First-principles data

Formula & Symmetry & System & Method & Remark & Highest Γ-point phonon frequency [cm^-1] & lab value \\
\hline
KBaSb & F-43m, #216 & - & PET-MAD-S 1.6+D3(BJ) (machine-learned potential) & without LO-TO splitting & 126 & - \\
Ba$_2$HfO$_4$ & I4/mmm, #139 & biaxial ε$_∥$ = +1%, (110) plane & DFT (PBEsol) & without LO-TO splitting & 544 & - \\
LiFeSe$_2$ & P6$_3$mc, #186 & - & SevenNet-0 (machine-learned potential) & without LO-TO splitting & 299 & - \\
InSb$_2$Al$_2$P$_5$ & C222$_1$, #20 & - & SevenNet-0 (machine-learned potential) & without LO-TO splitting & 371 & - \\
Zn5CdS2Se4 & P1 & - & PET-MAD-S 1.6 (machine-learned potential) & without LO-TO splitting & 307 & - \\
KReBr$_6$ & R-3, #148 & - & PET-OMat-S (machine-learned potential) & without LO-TO splitting & 216 & - \\
In$_3$GaAs$_2$Sb$_2$ & Pmm2, #25 & - & DFT (PBEsol) & without LO-TO splitting & 221 & - \\
BaTi$_2$HfO$_6$ & P4/mmm, #123 & - & SevenNet-0 (machine-learned potential) & without LO-TO splitting & 799 & - \\
LiFeC$_2$O$_6$ & R-3, #148 & - & PET-OMat-S (machine-learned potential) & not the ground state; without LO-TO splitting & 1378 & - \\
ScAg$_2$BiS$_4$ & P2/m, #10 & - & DFT (PBEsol) & without LO-TO splitting & 271 & - \\
Pb$_4$Mg$_2$Se$_5$Te & P-3m1, #164 & - & HSE06 hybrid DFT & without LO-TO splitting & 265 & - \\
Mo$_2$IrAg$_2$Pt$_3$ & Pmm2, #25 & - & PET-OMat-S (machine-learned potential) & without LO-TO splitting & 203 & - \\
FePt$_3$Ni$_{12}$ & P4/mmm, #123 & - & EAM (force field) & without LO-TO splitting & 304 & - \\
plutonium monosilicide & F-43m, #216 & - & GAM & not the ground state; without LO-TO splitting & 191 & - \\
Cu3SbTe4 & I-42m & - & PET-OMat-S (machine-learned potential) & without LO-TO splitting & 172 & - \\
CH$_4$N$_2$O & P2$_1$2$_1$2, #18 & P = 1 GPa & HSE06+D3(BJ) & without LO-TO splitting & 3651 & - \\
MnGaSi & Pnma, #62 & - & DFT (PBEsol) & without LO-TO splitting & 424 & - \\
Co4Pt5Cu & P4/mmm & - & DFT-LDA & without LO-TO splitting & 275 & - \\
MnFe$_3$Ni$_8$ & Fmmm, #69 & - & MACE-MPA-0 (machine-learned potential) & without LO-TO splitting & 279 & - \\
CoMoSe$_4$ & P2/c, #13 & - & DFT (PBEsol) & without LO-TO splitting & 290 & - \\
Ag2Se3 & Fdd2 & - & r2SCAN meta-GGA & without LO-TO splitting & 237 & - \\
COS & R3m & at 3 GPa & PET-OMat-S+D3(BJ) (machine-learned potential) & without LO-TO splitting & 2028 & COS (R3m): highest zone-centre phonon 2004 cm⁻¹ (film, 65 K, infrared transmission at normal incidence) \\
W2CoPt9 & P4/mmm & - & PET-OMat-S (machine-learned potential) & without LO-TO splitting & 175 & - \\
YNbSe4 & C2/c & - & MACE-MPA-0 (machine-learned potential) & without LO-TO splitting & 199 & - \\